Calculated properties

HfZrTiTe6 (P312, trigonal) | optB88-vdW (remark: without LO-TO splitting) | highest zone-center phonon 214 cm⁻¹
Rb2NaInF6 (I4/m, tetragonal) | DFT (r2SCAN) (remark: doubtful) | hole mass (harmonic mean over directions) 3.350 m_e | shear modulus (Hill average) 25.45 GPa | Young's modulus (Hill average) 64.11 GPa | elastic constant C11 76.99 GPa | elastic constant C12 32.85 GPa
InAl4Sb5 (I-4m2, tetragonal), (001) biaxial strain, ε = -2.4% | DFT (r2SCAN) | lowest optical phonon at the zone centre (negative if imaginary) 41.05 cm⁻¹ | mean electronic relative permittivity 10.78 | long-wavelength refractive index (mean over directions) 3.284
Mn2CoSn (F-43m, cubic), +2% biaxial strain parallel to (111), zero out-of-plane strain | optB88-vdW | computed band gap 0.00 eV
BaRu2Cd (R-3m, rhombohedral) | DFT (LDA) | computed band gap 0.00 eV
SrCaPtCu (F-43m, cubic), fixed SrCaPtAu cell | hybrid DFT (HSE06) | density of states within about 0.2 eV of the Fermi level 0.412 states/eV per atom | mean Fermi velocity 7.064 10⁵ m/s
Ba2LaBiO6 (C2/m, monoclinic), uniaxial [010] strain of -1.5% | DFT (r2SCAN) | lowest optical phonon at the zone centre (negative if imaginary) 49.08 cm⁻¹
zincblende InSb (F-43m, cubic), (111) biaxial strain, ε = +3% | TPSS | volume 37.4 Å³ per atom; vs measured: unstrained InSb (F-43m): volume = 33.85 Å³/atom (diffraction)
BaAl2AuZn (I4mm, tetragonal) | PET-MAD-S 1.6 (machine-learned potential) | formation energy -0.49 eV per atom
CsRb2NbSe3Te (Cm) | DFT-PBEsol | volume 38.0 Å³ per atom
SnB2TiS6 (R-3, rhombohedral), (0001) biaxial strain, ε = -0.5% | PET-OMat-S (machine-learned potential) (remark: without LO-TO splitting) | highest zone-center phonon 800 cm⁻¹
K2BaO2 (P-3m1, trigonal) | hybrid DFT (HSE06) | volume 21.8 Å³ per atom